Simulation summary

| Compound | Space group | Case | Method | Result | observed |
|---|---|---|---|---|---|
| SnPbTe₂ | No. 123 | - | PET-OMAD-S (machine-learned potential) | G_VRH 21.05 GPa; E_Hill 54.29 GPa; frequency of the highest optical mode at Γ in the computed cell 83.15 cm^-1; PbTe–SnTe mixing energy (Fm3̄m endmembers as reference) 4.932 meV atom⁻¹; Voigt-Reuss-Hill Poisson ratio ν_VRH 0.289; isotropic aggregate V_P 3.084 km s⁻¹ | - |
| half-Heusler LuPdSb | F-43m | - | PBEsol | G_VRH 49.95 GPa; E_Hill 129.2 GPa; elastic stiffness coefficient c11 160.7 GPa; elastic stiffness coefficient c12 75.63 GPa; elastic stiffness coefficient c44 55.60 GPa | - |
| TiMo₂ | No. 164 | - | EAM (force field) | G_VRH 85.45 GPa; E_Hill 220.9 GPa; elastic stiffness coefficient c11 303.6 GPa; elastic stiffness coefficient c12 116.6 GPa; elastic stiffness coefficient c13 109.7 GPa; elastic stiffness coefficient c33 317.2 GPa | - |
| cubic BAs | F-43m | at 12 GPa | PBEsol | G_VRH 141.4 GPa; E_Hill 339.2 GPa; elastic stiffness coefficient c11 332.5 GPa; elastic stiffness coefficient c12 116.1 GPa; elastic stiffness coefficient c44 169.1 GPa | BAs (F-43m) at ambient pressure: C11 = 291 GPa (single crystal, 295 K, picosecond interferometry), C44 = 173 GPa (single crystal, 295 K, picosecond interferometry); BAs (cubic, F-43m) at ambient pressure: Young's modulus = 388 GPa (single crystal), C12 = 79.5 GPa (single crystal, 298 K); BAs (zincblende, F-43m) at ambient pressure: shear modulus = 128 GPa (single crystal, averaged) |
| HgZnS₂ | No. 160 | - | PBEsol | G_VRH 22.35 GPa; E_Hill 60.31 GPa; elastic stiffness coefficient c11 96.61 GPa; elastic stiffness coefficient c12 47.22 GPa; elastic stiffness coefficient c13 48.42 GPa | - |
| Hf₄CN₃ | No. 221 | - | PBEsol | G_VRH 186.3 GPa; E_Hill 458.3 GPa; frequency of the highest optical mode at Γ in the computed cell 585.7 cm^-1; Voigt-Reuss-Hill Poisson ratio ν_VRH 0.230; isotropic aggregate V_P 6.213 km s⁻¹; speed of sound (shear waves, polycrystal) 3.680 km s⁻¹ | - |
| omega-phase titanium | - | P = 6 GPa | PET-OMAD-S (machine-learned potential) | G_VRH 57.76 GPa; E_Hill 151.2 GPa; elastic stiffness coefficient c11 227.1 GPa; elastic stiffness coefficient c12 99.45 GPa; elastic stiffness coefficient c13 72.97 GPa; elastic stiffness coefficient c33 238.9 GPa | Ti (P6/mmm) at ambient pressure: shear modulus = 60 GPa (polycrystal, resonant ultrasound), Young's modulus = 152 GPa (polycrystal, resonant ultrasound), C11 = 178.9 GPa (300 K, measured polycrystal stiffness), C12 = 90.2 GPa (300 K, measured polycrystal stiffness), C13 = 60.8 GPa (300 K, measured polycrystal stiffness), C33 = 228.4 GPa (300 K, measured polycrystal stiffness) |
| C15 CaPd2 | Fd-3m | - | PET-OMAD-S (machine-learned potential) | G_VRH 40.04 GPa; E_Hill 106.5 GPa; elastic stiffness coefficient c11 142.3 GPa; elastic stiffness coefficient c12 85.51 GPa; elastic stiffness coefficient c44 50.43 GPa; Voigt-Reuss-Hill Poisson ratio ν_VRH 0.330 | - |
| RuRh2Al3 | P-3m1 | - | PET-OMAD-S (machine-learned potential) | G_VRH 111.7 GPa; E_Hill 281.5 GPa; frequency of the highest optical mode at Γ in the computed cell 325.3 cm^-1; RuAl–RhAl mixing energy (Pm3̄m endmembers as reference) -41.23 meV atom⁻¹; Voigt-Reuss-Hill Poisson ratio ν_VRH 0.260; isotropic aggregate V_P 6.476 km s⁻¹ | - |
| SrCd₄ | No. 139 | - | MACE-MPA-0 (machine-learned potential) | G_VRH 8.57 GPa; E_Hill 23.51 GPa; elastic stiffness coefficient c11 31.82 GPa; elastic stiffness coefficient c12 27.48 GPa; elastic stiffness coefficient c13 28.61 GPa; elastic stiffness coefficient c33 52.04 GPa | - |
| CuAu-I ordered InGaAs₂ | No. 115 | - | PBEsol | G_VRH 32.38 GPa; E_Hill 82.58 GPa; elastic stiffness coefficient c11 109.2 GPa; elastic stiffness coefficient c12 26.69 GPa; elastic stiffness coefficient c13 46.68 GPa; elastic stiffness coefficient c33 92.45 GPa | - |
| Al₄SbAs₃ | No. 121 | - | GFN1-xTB (tight binding) | G_VRH 24.59 GPa; E_Hill 65.90 GPa; elastic stiffness coefficient c11 89.46 GPa; elastic stiffness coefficient c12 58.29 GPa; elastic stiffness coefficient c13 58.34 GPa; elastic stiffness coefficient c33 88.64 GPa | - |
| Y₂MgB₆ | No. 166 | - | PET-OMAD-S (machine-learned potential) | G_VRH 130.5 GPa; E_Hill 303.5 GPa; frequency of the highest optical mode at Γ in the computed cell 683.2 cm^-1; YB₂–MgB₂ mixing energy (P6/mmm endmembers as reference) 28.69 meV atom⁻¹; Voigt-Reuss-Hill Poisson ratio ν_VRH 0.163; isotropic aggregate V_P 8.565 km s⁻¹ | - |
| delafossite copper indium oxide | No. 166 | - | PBEsol | G_VRH 36.67 GPa; E_Hill 100.8 GPa; elastic stiffness coefficient c11 177.6 GPa; elastic stiffness coefficient c12 77.67 GPa; elastic stiffness coefficient c13 109.0 GPa; elastic stiffness coefficient c33 337.1 GPa | - |
| scandium monoselenide | No. 194 | - | PET-OMAD-S (machine-learned potential) | G_VRH 40.77 GPa; E_Hill 105.0 GPa; elastic stiffness coefficient c11 116.5 GPa; elastic stiffness coefficient c12 44.10 GPa; elastic stiffness coefficient c13 78.41 GPa; elastic stiffness coefficient c33 125.8 GPa | - |
| YHg | No. 221 | - | PET-OMAD-S (machine-learned potential) | G_VRH 26.66 GPa; E_Hill 70.63 GPa; elastic stiffness coefficient c11 90.44 GPa; elastic stiffness coefficient c12 55.45 GPa; elastic stiffness coefficient c44 35.36 GPa; frequency of the highest optical mode at Γ in the computed cell 146.8 cm^-1 | - |